DFT results

Q: What does PET-MAD-S 1.6 (machine-learned potential) give for Lu2Sc6SbAs7 [No. 44] (under uniaxial strain of +2% in the [010] direction)?
A: The average volume per atom is 21.9 Å3/atom.

Task: estimate the PET-MAD-S 1.6 (machine-learned potential) result for ordered AlAs0.8Sb0.2 [No. 44] (+2.4% isotropic strain within the (001) plane).
Answer: average volume per atom 24.7 Å3/atom

Task: estimate the MACE-MPA-0 (machine-learned potential) result for GeSi5 [No. 13] (+2% isotropic strain within the (001) plane).
Answer: average volume per atom 21.3 Å3/atom

As measured, UIn3 (Pm-3m) has a volume of 24.35 Å³/atom (diffraction).
Task: estimate the hybrid DFT (HSE06) result for AuCu3-type UIn3 (remark: not the ground state).
Answer: average volume per atom 25.2 Å3/atom

Task: estimate the DFT-PBEsol result for MgBe3Se4 [P-43m].
Answer: average volume per atom 19.1 Å3/atom

Task: estimate the EAM (force field) result for FePt3Ni4 [No. 71].
Answer: average volume per atom 12.1 Å3/atom

Experiment gives Au (Fm-3m) a volume of 16.88 Å³/atom (293 K, diffraction).
Task: estimate the rSCAN result for Au [Fm-3m].
Answer: average volume per atom 17.8 Å3/atom

Task: estimate the DFT-PBEsol result for Al3Ga4N4As3 [No. 44].
Answer: average volume per atom 15.4 Å3/atom

Q: What does DFT-PBEsol give for Cd2Zr3O8 [No. 12] (+0.5% isotropic strain within the (010) plane)?
A: The average volume per atom is 14.2 Å3/atom.

In the lab, C4HN5 (P21/c) shows a volume of 12.72 Å³/atom (200 K, diffraction).
Task: estimate the r²SCAN+D3(BJ)-ATM result for C4HN5 [No. 14].
Answer: average volume per atom 12.4 Å3/atom

Q: What does HISS give for LiY2Cu2 [P4/mbm] (at 2 GPa)?
A: The average volume per atom is 21.3 Å3/atom.

Task: estimate the DFT (r2SCAN) result for SrNiCoSn2 [No. 129] (-0.5% isotropic strain within the (001) plane).
Answer: average volume per atom 20.6 Å3/atom